When Cs3BiBr6 (space group C2/c) is calculated with r2SCAN+rVV10, the energy of formation is -1.62 eV/atom.
When Mg3In (space group I4/mmm) is calculated with DFT (PBEsol), the energy of formation is -0.09 eV/atom.
We ran DFT (r2SCAN) on KIn2 (space group P6/mmm) and found that its energy of formation is -0.21 eV/atom.
We ran r2SCAN+rVV10 on Zn(IO3)Cl (space group R3) and found that its energy of formation is -0.78 eV/atom.
When BaNH (space group I4mm) is calculated with r2SCAN+rVV10, the energy of formation is -0.79 eV/atom. When BaNH (Fm-3m) is measured, the formation enthalpy is -0.777 eV/atom (298 K).
We ran DFT (r2SCAN) on Li2NiH4 (space group Cmce) and found that its energy of formation is -0.30 eV/atom.
We ran DFT (r2SCAN) on CsNbMoO6 (space group Ima2) and found that its energy of formation is -2.53 eV/atom.
When Cs3Pb2I2Br5 (space group I4/mmm) is calculated with r2SCAN+rVV10, the energy of formation is -1.49 eV/atom.
We ran DFT (r2SCAN) on Mo6IrSi (space group Pm-3) and found that its energy of formation is -0.22 eV/atom.
When AuSiAs (space group Pca2_1) is calculated with DFT (r2SCAN), the energy of formation is -0.01 eV/atom.
We ran DFT (r2SCAN) on PbBr2 (space group P21/m) and found that its energy of formation is -1.07 eV/atom. Experimentally, PbBr2 (PbCl2 type, Pnma) has a formation enthalpy of -66.2 kcal/mol, or -0.957 eV/atom (298 K).
We ran r2SCAN+rVV10 on ThReCN2 (space group P4/mmm) and found that its energy of formation is -0.59 eV/atom.
We ran DFT (r2SCAN) on CuGaSi2As4 (space group I-42m) and found that its energy of formation is -0.18 eV/atom.
When Na2PtH2 (space group Immm) is calculated with DFT (r2SCAN), the energy of formation is -0.37 eV/atom.
When HCN (space group Imm2) is calculated with rev-vdW-DF2, the energy of formation is 0.32 eV/atom.
We ran DFT (r2SCAN) on Cd(SeCN)2 (space group P2_1/c) and found that its energy of formation is 0.17 eV/atom.
We ran DFT (LDA) on LiMg2Ir (space group Fm-3m) and found that its energy of formation is -0.34 eV/atom.
When filled beta-cristobalite-type CsTaN2 is calculated with hybrid DFT (HSE06), the energy of formation is -0.95 eV/atom.
When TlAgS (space group Pnma) is calculated with DFT (r2SCAN), the energy of formation is -0.29 eV/atom. In the lab, it shows a formation enthalpy of -72.91 kJ/mol (298 K, EMF).
When CaPdAs (space group Pnma) is calculated with DFT (r2SCAN), the energy of formation is -1.04 eV/atom.
We ran r2SCAN+rVV10 on ZnAl2GeP4 (space group Pmn2_1) and found that its energy of formation is -0.49 eV/atom.
When CsHgTaTe4 (space group I-4) is calculated with DFT (r2SCAN), the energy of formation is -0.57 eV/atom.
We ran optB86b-vdW on TlF (space group P2_13) and found that its energy of formation is -1.77 eV/atom. Experimentally, TlF (Pbcm) has a formation enthalpy of -324.7 kJ/mol (298 K).
When K2Ge3O7 (space group C2/c) is calculated with r2SCAN+rVV10, the energy of formation is -1.95 eV/atom.